formula  symmetry  system  method  remark  result  experiment
monoclinic In7Au2Ba3  C2/m, monoclinic  neutral interstitial B, 36-atom cell  DFT (PBEsol)  -  mean density of states in a window of roughly ±0.4 eV centred on E_F 0.462 states/eV per atom  -
L21 InPd2Mn  -  -  r2SCAN meta-GGA  -  mean density of states in a window of roughly ±0.4 eV centred on E_F 0.415 states/eV per atom; spin polarisation of the electronic states near the Fermi level -16.95 %; max. atomic spin moment m_s 4.304 μ_B  ordered moment 4.3 μB (powder, for Mn, neutron diffraction)
trigonal AlWC2  P3m1, trigonal  N-for-C substitution (next to 1 Al and 3 W), 1 in 18  r2SCAN meta-GGA  -  mean density of states in a window of roughly ±0.4 eV centred on E_F 0.345 states/eV per atom  -
tetragonal AgAu5Sb  P4/mmm, tetragonal  neutral Au-on-Ag antisite defect, 28-atom cell  r2SCAN+SOC  -  mean density of states in a window of roughly ±0.4 eV centred on E_F 0.361 states/eV per atom  -
Mg14ZrNi  P-6m2  -  DFT-LDA  -  mean density of states in a window of roughly ±0.4 eV centred on E_F 0.505 states/eV per atom  -
trigonal ZrHfSe3Te  P-3m1, trigonal  neutral missing Hf atom, 36-atom cell  HSE06+D3(BJ)  -  mean density of states in a window of roughly ±0.4 eV centred on E_F 0.262 states/eV per atom  -
monoclinic SnSi5C4Ge2  Pm, monoclinic  neutral missing Si atom (site 2 of 5), 24-atom cell  HSE06 hybrid DFT  doubtful  mean density of states in a window of roughly ±0.4 eV centred on E_F 0.096 states/eV per atom  -
TaV2  P63/mmc  neutral Ta vacancy, 36-atom cell  r2SCAN+SOC  -  mean density of states in a window of roughly ±0.4 eV centred on E_F 1.059 states/eV per atom  -
monoclinic SnVW2S8  Cm, monoclinic  -  HSE06 hybrid DFT  -  mean density of states in a window of roughly ±0.4 eV centred on E_F 0.284 states/eV per atom  -
Sc4BBrCl4  C2/m  neutral Sc vacancy (next to 1 B and 5 Cl), 30-atom cell  HISS  -  mean density of states in a window of roughly ±0.4 eV centred on E_F 0.198 states/eV per atom  -
cubic Mn4MoTi  F-43m, cubic  neutral missing Ti atom, 24-atom cell  r2SCAN meta-GGA  -  mean density of states in a window of roughly ±0.4 eV centred on E_F 1.265 states/eV per atom  -
tetragonal CoRhTa4  P4/mcc, tetragonal  Cu-for-Co substitution, 1 in 4  MS-PBEl  -  mean density of states in a window of roughly ±0.4 eV centred on E_F 0.846 states/eV per atom  -
trigonal Ga6Ni2Co  P-3m1, trigonal  neutral interstitial He, 36-atom cell  r2SCAN+rVV10  doubtful: the cell's symmetry or starting geometry may have kept it from a lower structure  mean density of states in a window of roughly ±0.4 eV centred on E_F 0.435 states/eV per atom  -
orthorhombic Ni5Fe3  Cmmm, orthorhombic  Cu-for-Fe substitution (next to 4 Fe and 8 Ni), 1 in 12  DFT (PBEsol)  -  mean density of states in a window of roughly ±0.4 eV centred on E_F 0.861 states/eV per atom; spin polarisation of the electronic states near the Fermi level -52.69 %; total spin moment per cell 42.3 μ_B; max. atomic spin moment m_s 2.804 μ_B  -
Hf8Ga2C3N3  P-3m1  -  DFT (PBEsol)  -  mean density of states in a window of roughly ±0.4 eV centred on E_F 0.237 states/eV per atom  -
hexagonal Ni3Pt3Mo  P63/m, hexagonal  neutral missing Ni atom, 28-atom cell  optPBE-vdW  -  mean density of states in a window of roughly ±0.4 eV centred on E_F 0.985 states/eV per atom  -
tetragonal ordered Hf0.75Ti0.25N  P4/mmm, tetragonal  neutral missing Hf atom (site 2 of 2), 32-atom cell  SG4  -  mean density of states in a window of roughly ±0.4 eV centred on E_F 0.345 states/eV per atom  -
L12 Ni3Ge  -  -  DFT-LDA  doubtful: the average over energy may be far from the value at the Fermi level itself, and can even change the other way  mean density of states in a window of roughly ±0.4 eV centred on E_F 0.650 states/eV per atom  -
IrCuB  Fdd2  -  DFT (PBEsol)  -  mean density of states in a window of roughly ±0.4 eV centred on E_F 0.230 states/eV per atom  -
Y2Fe3Si  P63/mmc  -  r2SCAN meta-GGA  -  mean density of states in a window of roughly ±0.4 eV centred on E_F 0.820 states/eV per atom; spin polarisation of the electronic states near the Fermi level -63.36 %; max. atomic spin moment m_s 2.628 μ_B  -
Nb3Mo3CN5  P3m1  -  rMS-RPBEl  -  mean density of states in a window of roughly ±0.4 eV centred on E_F 0.447 states/eV per atom  -
GaTi2C MAX phase  P63/mmc, hexagonal  Cl-for-C substitution, 1 in 8  optB86b-vdW  -  mean density of states in a window of roughly ±0.4 eV centred on E_F 0.449 states/eV per atom  -
Mg7Pt2Au2  Imm2  Li substituting for Mg (next to 1 Au, 8 Mg and 3 Pt), 4.76% Li  HSE06 hybrid DFT  -  mean density of states in a window of roughly ±0.4 eV centred on E_F 0.277 states/eV per atom  -
tetragonal BiAuPd14  P4/mmm, tetragonal  -  HSE06 hybrid DFT  -  mean density of states in a window of roughly ±0.4 eV centred on E_F 0.934 states/eV per atom  -